DFT results

Crystal & Space group & Case & Functional & Result & expt. \\
\hline
chalcopyrite CuGaSe2 & I-42d & In substituting for Ga, 1 in 8 & DFT-PBEsol & cell length a 5.615 Å; c-axis lattice parameter 11.17 Å; average distance from the dopant site to its 4 nearest neighbors 2.586 Å; change in average atomic volume 1.358 % & - \\
ordered Zr$_{0.5}$Ti$_{0.5}$GeSi & F222, #22 & - & DFT-r2SCAN & cell length a 5.049 Å; lattice parameter b 8.673 Å; c-axis lattice parameter 8.873 Å; density 5.821 g/cm³; average nearest-neighbor distance 2.637 Å; average distance d$_{avg}$ from Zr to the 10 nearest atoms 2.813 Å & - \\
ordered Hf$_{0.75}$Zr$_{0.25}$O$_{2}$ & I$\bar{4}$2m, #121 & silicon-for-hafnium substitution (site 2 of 2), with 16.7% silicon & DFT-PBEsol & cell length a 4.994 Å; c-axis lattice parameter 10.37 Å; average distance from the dopant site to its 4 nearest neighbors 1.689 Å; change in average atomic volume -0.824 % & - \\
C14 Cr$_{2}$Ta & - & - & DFT-PBEsol & cell length a 4.839 Å; c-axis lattice parameter 7.965 Å; density 11.72 g/cm³; average nearest-neighbor distance 2.535 Å; average distance d$_{avg}$ from Ta to the 16 nearest atoms 2.874 Å & a = 4.95 Å (C14), density = 11.2 g/cm³ (C14) \\
WNb$_{4}$CN$_{4}$ & P3m1, #156 & sulfur-for-carbon substitution, on 1 of 4 sublattice sites & DFT-r2SCAN & cell length a 2.965 Å; c-axis lattice parameter 14.50 Å; average distance from the dopant site to its 6 nearest neighbors 2.341 Å; change in average atomic volume 1.839 % & - \\
BiSbS$_{3}$ & C2/m, #12 & - & PBE+D3(BJ) & cell length a 14.22 Å; lattice parameter b 3.854 Å; c-axis lattice parameter 8.917 Å; density 5.822 g/cm³; average nearest-neighbor distance 2.573 Å; conventional-cell β 94.83 deg & - \\
copper gallium sulfide (CuGaS$_{2}$) & Cm, #8 & magnesium-for-copper substitution, biaxial ε$_{∥}$ = -1% on (10$\bar{1}$0), 25% Mg & DFT-PBE & cell length a 6.917 Å; lattice parameter b 3.762 Å; c-axis lattice parameter 6.166 Å; average distance from the dopant site to its 4 nearest neighbors 2.441 Å; change in average atomic volume 4.151 % & - \\
ordered NbAs$_{0.5}$P$_{0.5}$ & Imm2, #44 & selenium-for-arsenic substitution, with 11.1% selenium & DFT-PBEsol & cell length a 3.355 Å; lattice parameter b 3.398 Å; c-axis lattice parameter 11.46 Å; average distance from the dopant site to its 6 nearest neighbors 2.596 Å; change in average atomic volume 0.014 % & - \\
yttrium hexaboride (YB$_{6}$) & Pm$\bar{3}$m, #221 & calcium-for-yttrium substitution, on 1 of 4 sublattice sites & DFT-r2SCAN & cell length a 4.099 Å; average distance from the dopant site to its 24 nearest neighbors 3.012 Å; change in average atomic volume 0.660 % & - \\
monoclinic aluminum niobate & - & - & DFT-PBE & cell length a 12.25 Å; lattice parameter b 3.790 Å; c-axis lattice parameter 6.535 Å; density 4.228 g/cm³; average nearest-neighbor distance 1.874 Å; conventional-cell β 107.8 deg & a = 12.156, b = 3.735, c = 6.489 Å (X-ray powder diffraction, on the paper's own axes) \\
Cu$_{3}$Ag$_{3}$N$_{2}$ & P$\bar{4}$m2, #115 & cadmium-for-silver substitution (site 2 of 2), on 1 of 12 sublattice sites & DFT-PBE & cell length a 4.095 Å; c-axis lattice parameter 8.299 Å; average distance from the dopant site to its 2 nearest neighbors 2.396 Å; change in average atomic volume 1.806 % & - \\
CuCo2S4 & I41/amd & Ga substituting for Cu, 1 in 4 & DFT-PBEsol & cell length a 6.636 Å; c-axis lattice parameter 9.380 Å; average distance from the dopant site to its 4 nearest neighbors 2.294 Å; change in average atomic volume 1.766 % & - \\